PBE run on CoCuSn₂ (P3̄m1), -0.8% (112̄0) biaxial strain finished: electronic DOS in a window of about ±0.2 eV centered on the Fermi energy = 0.617 states/eV per atom, Fermi velocity averaged over the Fermi surface = 5.596 10⁵ m/s, strain energy = 0.951 meV per atom, average in-plane stress (tensile positive) = -1.085 GPa
PBEsol run on HfMnO₆Sr₂ (P4/mmm), at 5 GPa (remark: not the ground state; doubtful) finished: electronic DOS in a window of about ±0.2 eV centered on the Fermi energy = 0.125 states/eV per atom, spin polarization ratio near the Fermi energy = 95.73 %
revPBE run on MoNbRu (P3m1) finished: electronic DOS in a window of about ±0.2 eV centered on the Fermi energy = 1.286 states/eV per atom, Fermi velocity averaged over the Fermi surface = 3.627 10⁵ m/s
PBE run on AlSb (I4₁/amd) finished: electronic DOS in a window of about ±0.2 eV centered on the Fermi energy = 0.526 states/eV per atom, Fermi velocity averaged over the Fermi surface = 10.34 10⁵ m/s, ħω_p (directional average) = 8.443 eV, bare in-plane plasma frequency ω_p,ab = 9.041 eV, Drude plasma energy ħω_p along the c axis = 7.099 eV, direction-averaged ρλ = 8.206 10⁻¹⁶ Ω m²
PBEsol run on B3 HfN, -1.2% (001) biaxial strain finished: electronic DOS in a window of about ±0.2 eV centered on the Fermi energy = 0.316 states/eV per atom, Fermi velocity averaged over the Fermi surface = 7.491 10⁵ m/s, strain energy = 4.232 meV per atom, average in-plane stress (tensile positive) = -3.747 GPa
revPBE run on BC8 Ge finished: electronic DOS in a window of about ±0.2 eV centered on the Fermi energy = 0.192 states/eV per atom
PBE run on PbSiGe2 (P3m1), on the lattice of SnSiGe2 finished: electronic DOS in a window of about ±0.2 eV centered on the Fermi energy = 0.139 states/eV per atom
PBE run on AuPrSn (P6₃/mmc) finished: electronic DOS in a window of about ±0.2 eV centered on the Fermi energy = 1.938 states/eV per atom, spin polarization ratio near the Fermi energy = 81.06 %, maximum local spin moment = 2.068 Bohr magnetons
PBEsol run on AsGa₂InSb₂ (P3m1) finished: electronic DOS in a window of about ±0.2 eV centered on the Fermi energy = 0.083 states/eV per atom
r2SCAN+rVV10 run on Al₅Co₂Ru₃ (P2/m) finished: electronic DOS in a window of about ±0.2 eV centered on the Fermi energy = 0.572 states/eV per atom
PBE run on Ca₂Ge₄HfMg₂Sc (Amm2) finished: electronic DOS in a window of about ±0.2 eV centered on the Fermi energy = 0.351 states/eV per atom
PBEsol run on LaGa2 (Imma) finished: electronic DOS in a window of about ±0.2 eV centered on the Fermi energy = 0.601 states/eV per atom
PBE run on B2 RuTi, at 3 GPa finished: electronic DOS in a window of about ±0.2 eV centered on the Fermi energy = 0.257 states/eV per atom, Fermi velocity averaged over the Fermi surface = 7.192 10⁵ m/s
r2SCAN run on Al₃Co (Pm3̄m), +3% strain applied along the [111] axis finished: electronic DOS in a window of about ±0.2 eV centered on the Fermi energy = 0.340 states/eV per atom, strain energy = 6.711 meV per atom, stress along the uniaxial loading direction (positive for tension) = 5.402 GPa
LDA run on AgAl₄Cu (P4/mmm) finished: electronic DOS in a window of about ±0.2 eV centered on the Fermi energy = 0.311 states/eV per atom
r2SCAN+rVV10 run on Heusler MnPd₂Sb, [001] axis strained by +1.6%, remaining dimensions unchanged finished: electronic DOS in a window of about ±0.2 eV centered on the Fermi energy = 0.333 states/eV per atom, Fermi velocity averaged over the Fermi surface = 6.659 10⁵ m/s, spin polarization ratio near the Fermi energy = -8.00 %, maximum local spin moment = 4.199 Bohr magnetons [experiment: unstrained MnPd2Sb (Fm-3m): ordered moment 4.4 μB (for Mn, magnetic and neutron diffraction study)]
WC run on Sn4C3Ge (R3m), +2.4% biaxial strain in the (0001) plane finished: electronic DOS in a window of about ±0.2 eV centered on the Fermi energy = 0.148 states/eV per atom
LAK run on Al₂C₂TaZr₃ (P3m1) finished: electronic DOS in a window of about ±0.2 eV centered on the Fermi energy = 0.336 states/eV per atom
rSCAN run on Nb₃Ta (Fm3̄m), +2% (001) biaxial strain finished: electronic DOS in a window of about ±0.2 eV centered on the Fermi energy = 1.405 states/eV per atom, Fermi velocity averaged over the Fermi surface = 5.383 10⁵ m/s
PBEsol run on Ge₂Si₄W₃ (Fmm2), (010) biaxial strain, ε_∥ = +1.6%, ε_⊥ = 0 (remark: doubtful) finished: electronic DOS in a window of about ±0.2 eV centered on the Fermi energy = 0.156 states/eV per atom
PBE run on GeSi₇ (R3), +1.6% (0001) biaxial strain (remark: doubtful) finished: electronic DOS in a window of about ±0.2 eV centered on the Fermi energy = 0.094 states/eV per atom
PBE run on BaNb₂O₆Sr (P4/mmm), with the lattice vectors of BaSrPb₂O₆ finished: electronic DOS in a window of about ±0.2 eV centered on the Fermi energy = 0.298 states/eV per atom
LDA run on Cr₃O₆Ti (R3), sheared by +4.5% between the [11̄00] and [0001] axes finished: electronic DOS in a window of about ±0.2 eV centered on the Fermi energy = 0.413 states/eV per atom, spin polarization ratio near the Fermi energy = -83.79 %, maximum local spin moment = 2.945 Bohr magnetons
LDA run on FeNi (Pmm2) finished: electronic DOS in a window of about ±0.2 eV centered on the Fermi energy = 1.068 states/eV per atom, spin polarization ratio near the Fermi energy = -27.73 %, maximum local spin moment = 2.457 Bohr magnetons [experiment: Fe0.5Ni0.5 (alloy, Fm-3m): ordered moment 2.6 μB (for Fe, neutron diffraction and magnetometry)]
r2SCAN run on BiCuF₄ (Cmmm), at 8 GPa (remark: doubtful) finished: electronic DOS in a window of about ±0.2 eV centered on the Fermi energy = 0.371 states/eV per atom
PBEsol run on Co₃GeRuSi₃ (R3) finished: electronic DOS in a window of about ±0.2 eV centered on the Fermi energy = 0.618 states/eV per atom, spin polarization ratio near the Fermi energy = -39.39 %, maximum local spin moment = 0.280 Bohr magnetons
PBEsol run on MnS (P6₃/mmc) (remark: not the ground state) finished: electronic DOS in a window of about ±0.2 eV centered on the Fermi energy = 0.621 states/eV per atom, spin polarization ratio near the Fermi energy = -20.83 %, maximum local spin moment = 1.933 Bohr magnetons [experiment: MnS (α, Fm-3m): ordered moment 5 μB (for Mn, 4.2 K)]
r2SCAN run on Al₂Cu (C2/m), +0.5% (001) biaxial strain finished: electronic DOS in a window of about ±0.2 eV centered on the Fermi energy = 0.261 states/eV per atom, strain energy = 0.229 meV per atom, average in-plane stress (tensile positive) = 0.719 GPa
r2SCAN run on PdAu7 (Fm-3m) finished: electronic DOS in a window of about ±0.2 eV centered on the Fermi energy = 0.272 states/eV per atom
PBE run on Bi₂Pt (P31m), +2.4% (0001) biaxial strain finished: electronic DOS in a window of about ±0.2 eV centered on the Fermi energy = 0.500 states/eV per atom, average in-plane stress (tensile positive) = 1.843 GPa
WC run on Co₆MoNb (P6̄m2) finished: electronic DOS in a window of about ±0.2 eV centered on the Fermi energy = 0.991 states/eV per atom
PBEsol run on W finished: electronic DOS in a window of about ±0.2 eV centered on the Fermi energy = 0.457 states/eV per atom, Fermi velocity averaged over the Fermi surface = 8.257 10⁵ m/s, G_VRH = 157.2 GPa, E_Hill = 406.3 GPa, second-order elastic constant C11 = 547.5 GPa, second-order elastic constant C12 = 214.6 GPa [experiment: shear modulus 161 GPa (polycrystal, 293 K), Young's modulus 407 GPa (bcc, 293 K), C11 501 GPa (cubic, single crystal, 293 K), C12 198 GPa (cubic, single crystal, 293 K)]